DFT results

DFT-LDA gives Sn replacing Bi (SnBi) in Bi2Sb2SeTe5 [C2/m, No. 12] (site fraction 1/6) (remark: doubtful: it includes the strain energy of another functional's geometry) a substitution energy of 0.2 eV.
r²SCAN gives the (010) surface plane of SrInClBr2 [P21/m, No. 11] (slab thickness = 14.1 Å) an electron affinity of 2.3 eV.
HSE gives In replacing Sb (InSb) in Pt6CuSb [Fm-3m, No. 225] (site fraction 1/4) (remark: doubtful) a substitution energy of -0.6 eV.
PBEsol+DMFT predicts that the (10-10) surface plane of Ta2RuFe3 [P63/mmc, No. 194] (slab thickness = 4.1 Å) has a largest lasting moment of a d shell in the paramagnet of 2.131 μB and a largest instantaneous moment of a d shell of 2.534 μB.
r²SCAN gives NbRu2Al [Fm-3m, No. 225] a lattice constant a of 6.155 Å. Experimentally, it has a = 6.15 Å (295 K, powder X-ray diffraction).
WC predicts that a neutral Mg vacancy (VMg) (next to 3 S and 1 Se) in Mg2Cd5S5Se2 [Cm, No. 8] (28-site supercell) (remark: doubtful: the moment doesn't fit the electron count, so bands are partly filled on this k-mesh) has a calculated widest gap near the Fermi level of 1.088 eV and a calculated gap between filled and empty levels of 0.000 eV.
DFT-LDA predicts that the (101) surface plane of CaAu4Ag2 [I4/mmm, No. 139] (slab thickness = 4.3 Å) has a density of states within about 0.2 eV of the Fermi level of 0.351 states/eV per atom.
GGA-PBEsol gives LiLa2TaO6 [R-3, No. 148] a volume of 12 Å³ per atom.
SevenNet-l3i5 (machine-learned potential) predicts that Cu replacing Ni (CuNi) in Zr2Ni2Ag [P4/mbm, No. 127] (site fraction 1/12) has a substitution energy of 0.8 eV.
SCAN+rVV10 gives Ba4SrB3N6 [Im-3m, No. 229] a density of states within about 0.4 eV of the Fermi level of 0.459 states/eV per atom.
r2SCAN+D3(BJ) gives Br substituting for Se (site 3 of 3) in W5S7Se3 [Cm] (1 in 9) a lattice constant a of 12.79 Å, a lattice constant b of 3.207 Å, a lattice constant c of 14.50 Å, a mean distance from the doped site to its 3 nearest neighbours of 2.635 Å and a change in volume per atom of -0.025 %.
GGA-PBEsol predicts that Ce replacing La (CeLa) in La2Rh2In [P4/mbm, No. 127] (site fraction 1/12) has a substitution energy of -0.1 eV.
SOGGA gives the (11-20) surface plane of Ba4SSe3 [R-3m, No. 166] (slab thickness = 4.6 Å) an electron affinity of 1.7 eV.
r2SCAN+D3(BJ) predicts that a neutral Te vacancy (VTe) (site 2 of 4) in Hf2ZrSe2Te4 [P3m1, No. 156] (36-site supercell) has a mean outward shift of the defect site's first shell of neighbours of -0.002 Å and a largest shift of a host atom of 0.034 Å.
mTASK gives Si replacing Ga (SiGa) (site 3 of 3) in Ga3Al5P5As3 [Cm, No. 8] (site fraction 1/6) a calculated widest gap near the Fermi level of 2.323 eV and a calculated gap between filled and empty levels of 0.000 eV.
r²SCAN gives the (010) surface of La3Pd2Sn4 [C2/m] (7.0 Å film) a surface energy of 1.0 J/m².
HSE12s predicts that a neutral Pd vacancy (VPd) (site 3 of 3) in Pd3NiSe6 [R3, No. 146] (30-site supercell) has a density of states within about 0.4 eV of the Fermi level of 0.419 states/eV per atom.
r²SCAN predicts that P replacing N (PN) in Zn2GeSiN4 [I-42m, No. 121] (site fraction 1/16) has a lattice constant a of 4.372 Å, a lattice constant c of 9.336 Å, a mean distance from the doped site to its 4 nearest neighbours of 2.171 Å and a change in volume per atom of 4.141 %.
HSE gives the (100) surface of ZrAu2 [I4/mmm] (7.1 Å film) a density of states within about 0.2 eV of the Fermi level of 0.527 states/eV per atom.
GGA-PBEsol predicts that a neutral Cu vacancy in Sr2CuF6 [Cmce] (36-atom cell) (remark: doubtful: the moment doesn't fit the electron count, so bands are partly filled on this k-mesh) has a net spin moment of the cell of 3.735 μB and a largest spin moment on one atom of 1.027 μB.
r²SCAN gives the (100) surface of CrP2 [C2/m] (3.5 Å film) a work function of 4.8 eV.
r²SCAN gives the (110) surface plane of NaBaHgBi [F-43m, No. 216] (slab thickness = 5.7 Å) an ionization energy of 3.3 eV.
DFT-LDA gives Zr substituting for Sn in rock-salt SnTe [Fm-3m] (1 in 16) (remark: doubtful: it includes the strain energy of another functional's geometry) a substitution energy of 0.0 eV.
rMS-RPBEl gives Ba3HfTiMnO9 [P3m1] a magnetic moment of 0.2 μB per atom.
optB88-vdW gives Ta replacing Hf (Ta(Hf)) (site 2 of 2) in Hf2ZrVN4 [R3m, No. 160] (site fraction 1/8) (remark: doubtful: the cells may differ in a second way, such as a distortion that only some of them made, so their differences needn't come from the stated change) a density of states within about 0.4 eV of the Fermi level of 0.373 states/eV per atom.
PET-OMat-S (machine-learned potential) predicts that Mg4SnTe2Se3 [Cm, No. 8] has a formation energy of -0.9 eV per atom.
r²SCAN gives In8Al4P6Sb3As3 [Cm, No. 8] a mean distance from As to its 4 nearest neighbours of 2.587 Å and a mean distance from Sb to its 4 nearest neighbours of 2.728 Å.
SevenNet-0 (machine-learned potential) predicts that Sn replacing Ge (SnGe) in Ti2MoGe2Si4 [C222, No. 21] (site fraction 1/8) has a substitution energy of 1.0 eV.
PBEsol+DMFT predicts that NiCu2Si [Fmmm] has a calculated band gap of 0.0 eV.
r²SCAN gives ThCr2Si2-type NdCo2P2 a magnetic moment of 0.9 μB per atom.
SevenNet-0 (machine-learned potential) predicts that the (11-20) surface plane of CdIn4Sb4S [R3m, No. 160] (slab thickness = 4.5 Å) has a surface energy of 0.2 J/m².
r2SCAN+SOC predicts that the (11-20) surface of Sr2CuO2Br [R-3m] (6.0 Å film) (remark: doubtful: it includes the strain energy of another functional's geometry) has a surface energy of 0.7 J/m².